Computed values

When NaAlGe (P4/nmm) is measured, the volume is 21.46 Å³/atom (diffraction). According to r2SCAN, NaAlGe (P4/nmm, tetragonal) has a cell volume per atom of 21.2 Å³/atom.
In experiments on MnTe2 (Pa-3), the volume is 27.89 Å³/atom (diffraction). At the r2SCAN level, manganese ditelluride (P$\bar{3}$m1, trigonal) shows a cell volume per atom of 27.3 Å³/atom.
At the r²SCAN+rVV10 level, Cs$_2$ZrCl$_4$F$_2$ (C2/m, monoclinic) shows a cell volume per atom of 28.9 Å³/atom.
According to r²SCAN+rVV10, KNaZnPb (Pmmn, orthorhombic) has a cell volume per atom of 31.1 Å³/atom.